Simulation summary

formula; symmetry; system; theory; remark; result; measured
B2NP; P-3m1; -; LDA; -; "D(E) averaged from about 0.2 eV below to about 0.2 eV above EF 0.287 states/eV per atom; ⟨vF⟩ 9.691 10⁵ m/s"; -
trigonal ReMo₂S₅Se; #156; strained +1.8% in shear between [11̄00] and [0001]; PBE+D3(BJ); -; magnetization M 0.1 μ_B/atom; -
monoclinic Ni₂PAsSe₆; #8; -; rev-vdW-DF2; -; "d_min(P–first shell) 2.266 Å; distance from phosphorus to the furthest atom in its first coordination sphere 2.446 Å"; -
monoclinic In₂Au₂SeS₃; #5; -; PET-MAD-S 1.6 (machine-learned potential); -; "arithmetic mean of the Voigt and Reuss shear moduli 12.36 GPa; VRH-averaged elastic modulus E 31.45 GPa; Poisson's ratio (Voigt–Reuss–Hill average) 0.272; longitudinal wave speed cL in a polycrystal 2.447 km s⁻¹; polycrystalline transverse sound velocity 1.369 km s⁻¹; Debye temperature from elastic constants 154.9 K"; -
6H-SiC; -; under biaxial strain of +0.5% in the (0001) plane; PBEsol+D3(BJ); -; hole conductivity effective mass (directional harmonic mean) 0.611 mₑ; unstrained SiC (6H, P63mc): hole mass 1 m_e (single overall value)
monoclinic titanium tantalum vanadium carbide (Ti₄Ta₃VC₈); #12; uniaxial ε_[001] = +2.4%, ε⊥ = 0; LDA; doubtful: the average over energy may be far from the value at the Fermi level itself, and can even change the other way; D(E) averaged from about 0.4 eV below to about 0.4 eV above EF 0.357 states/eV per atom; -
monoclinic ZnSnSi₂O₆; #15; -; rSCAN; -; hole conductivity effective mass (directional harmonic mean) 3.139 mₑ; -
cubic cobalt nickel silicide (CoNiSi); #216; -; GGA-PBEsol; -; "D(E) averaged from about 0.2 eV below to about 0.2 eV above EF 1.531 states/eV per atom; ⟨vF⟩ 1.995 10⁵ m/s; spin polarisation near the Fermi level -64.88 %; max. atomic spin moment ms 1.179 Bohr magnetons"; -
tetragonal tantalum niobium nitride (Ta₃Nb₄N₇); #139; 38% unlike-species pairs, I4/mmm ordering; WC; -; D(E) averaged from about 0.4 eV below to about 0.4 eV above EF 0.461 states/eV per atom; -
WMo3S3Se5; P3m1; -; HSE06@PBE; -; calculated direct gap Eg,dir 2.077 eV; -
monoclinic PdPtTe₂S₂; #6; under biaxial strain of -0.8% in the (001) plane; r2SCAN+D3(BJ); -; "distance from sulfur to the furthest atom in its first coordination sphere 2.608 Å; lattice strain Δd/d0 of the (001) planes -0.232 %"; -
monoclinic Sn₂Ge₂SSe₃; #6; -; vdW-DF-cx; -; conduction-band effective mass 0.35 mₑ; -
Si2GeO6; C2; +1.6% biaxial strain in the (001) plane; B3LYP; -; calculated direct gap Eg,dir 7.187 eV; -
tetragonal indium silver oxide (InAgO); #123; -; r²SCAN; -; cell volume per atom 17 Å^3/atom; -
triclinic thulium manganese sulfide (TmMn₆S₈); #1; -; GGA-PBE; -; "unit-cell edge length a 6.176 Å; length of lattice vector b 6.183 Å; unit-cell parameter c 6.203 Å"; -
hexagonal chromium indium titanium oxide (CrIn₂TiO₆); #187; -; PET-OMat-S (machine-learned potential); -; second-order elastic constant C44 74.83 GPa; -
tetragonal Al₂MgS₂Se₂; #109; -; GGA-PBEsol; -; hole conductivity effective mass (directional harmonic mean) 0.467 mₑ; -
tetragonal copper selenide (Cu₃Se₂); #113; under biaxial strain of -1% in the (001) plane; r2SCAN+D3(BJ)-ATM; -; calculated bandgap energy 0.0 eV; -
rhombohedral europium yttrium rhodium germanide (Eu₂Y₂Rh₉Ge₅); #166; -; PBE+U; -; "unit-cell edge length a 5.655 Å; unit-cell parameter c 34.59 Å"; -
trigonal Li-La-Bi compound Li₃LaBi₂; #164; under biaxial strain of -1% in the (0001) plane; GGA-PBEsol; doubtful: the gap is so narrow that the bands may be crossed or inverted; calculated bandgap energy 0.0 eV; -
trigonal WNbS₃Se; #156; -; PBE+D3(BJ); without LO-TO splitting; highest Γ-point phonon frequency 410 cm⁻¹; -
hexagonal sodium zinc tantalum oxide (Na₂ZnTaO₄); #187; -; r²SCAN; -; calculated bandgap energy 0.0 eV; -
NiSi2; Fm-3m; -; GGA-PBEsol; -; "unit-cell edge length a 5.389 Å; density 4.874 g/cc; average nearest-neighbor distance 2.334 Å; d_min(Si–first shell) 2.334 Å; distance from silicon to the furthest atom in its first coordination sphere 2.334 Å"; a = 5.416 Å (cubic), density 4.828 g/cm³ (X-ray)
thortveitite-type Cd₂As₂O₇; #12; -; MACE-MPA-0 (machine-learned potential); -; cell volume per atom 15 Å^3/atom; volume 13.55 Å³/atom (293 K, diffraction)